Simulation summary

| Formula | Symmetry | Case | Method | Remark | Highest Γ-point phonon frequency [cm⁻¹] | measured |
|---|---|---|---|---|---|---|
| tetragonal O3SrTi | I4/mcm, No. 140 | +2% uniaxial strain along [001] | r2SCAN | without LO-TO splitting | 821 | unstrained O3SrTi (cubic perovskite, Pm-3m): highest zone-centre phonon = 546 cm⁻¹ (earlier experimental reports) |